DFT results

compound  space group  case  method  calculated Eg^dir [eV]  harmonic average of the effective mass of holes over crystal directions [m0]  measured
NaLiZnS2  P3m1  +1.5% biaxial strain in the (0001) plane, other dimensions held  HSE12  3.265  0.763  unstrained NaLiZnS2 (alloy, P-3m1): band gap = 3.41 eV (UV-Vis transmission)